crystal, symmetry, case, theory, remark, result, expt.
SiGe5N8, Pm, "+1.6% biaxial strain in the (001) plane, other dimensions held", DFT-r2SCAN, -, average nearest-neighbor distance 1.823 Å; shortest Si nearest-neighbour distance 1.746 Å; distance from silicon to the furthest atom in its first coordination sphere 1.804 Å, -
O5SnW, "Pmn21, no. 31", -, DFT (LDA), -, "theoretical density 6.583 g/cc; average nearest-neighbor distance 1.878 Å; unit cell dimension a 3.779 Å; unit-cell edge length b 3.835 Å; c-axis lattice parameter 13.32 Å; ⟨d_NN⟩ (Sn site, 5-fold coordination) 2.002 Å", -
4H-CSi, -, (0001)-plane biaxial strain: +1%, HSE06@PBE, -, theoretical lowest direct bandgap 4.441 eV, "unstrained CSi (cubic, F-43m): smallest direct gap 6.0 eV (300 K)"
GeNiPtSi, "Pmn21, no. 31", "ε_[001] = +0.8%, uniaxial", DFT-PBEsol, -, theoretical electronic band gap 0.00 eV, -
Be5CdS3Te3, "P3m1, no. 156", -, PET-OMAD-S (machine-learned potential), -, compression modulus 65 GPa, -
ClNa, -, -, PET-OMat-S (machine-learned potential), -, mean atomic volume 23.1 Å³/atom, volume 22.19 Å³/atom (diffraction)
CuAu-ordered AsGa2Sb, "P-4m2, no. 115", "Pm ordering, 67% unlike pairs", DFT-PBE, -, theoretical electronic band gap 0.00 eV, "GaAs0.5Sb0.5 (alloy, F-43m): band gap 0.81 eV"
AlAsInP, "Pmm2, no. 25", [100]–[010] shear strain: +3.6%, DFT-PBEsol, -, harmonic average of the effective mass of holes over crystal directions 0.178 m_e; strain energy 2.420 meV per atom; shearing stress 0.895 GPa, -
Ge2Sc2Te5, "P-3m1, no. 164", "-3.6% [0001] uniaxial strain, lateral dimensions fixed", rev-vdW-DF2, -, theoretical electronic band gap 0.56 eV, -
Cs2FeGaS4, "C2, no. 5", "ε_biax = +3% in the (001) plane, all other strains zero", WC, -, highest spin magnetic moment among all atomic sites 3.539 Bohr magnetons, -
AuCuO2, "R-3m, no. 166", pressurized to 6 GPa, DFT-PBEsol, doubtful, mean atomic volume 11.3 Å³/atom, -
InP2Y, "P4/mmm, no. 123", -, DFT-r2SCAN, -, "theoretical density 4.949 g/cc; average nearest-neighbor distance 2.796 Å; unit cell dimension a 3.955 Å; c-axis lattice parameter 5.699 Å; ⟨d_NN⟩ (Y site, 6-fold coordination) 2.814 Å", -